Calculations on TiNi5 (Cmmm) (-1% uniaxial strain along [001]) with MACE-MPA-0 (machine-learned potential) yield a V/N of 11.5 Å^3/atom.
Calculations on cuprite dicopper oxide (biaxially strained by +2% in the (110) plane) with rigid-ion Morse (force field) yield a V/N of 13.1 Å^3/atom. Measurements on unstrained Cu2O (Pn-3m) find a volume of 12.97 Å³/atom (diffraction).